Simulation summary

Calculations on monoclinic In2S5Sc2Se (space group Cm, No. 8) with rev-vdW-DF2 yield a computed bandgap of 0.96 eV.
With HSE03, we obtain for tetragonal gadolinium cuprate (space group I4/mmm, No. 139) a computed bandgap of 0.00 eV. Experiment gives it a band gap of 1.41 eV (powder, diffuse reflectance).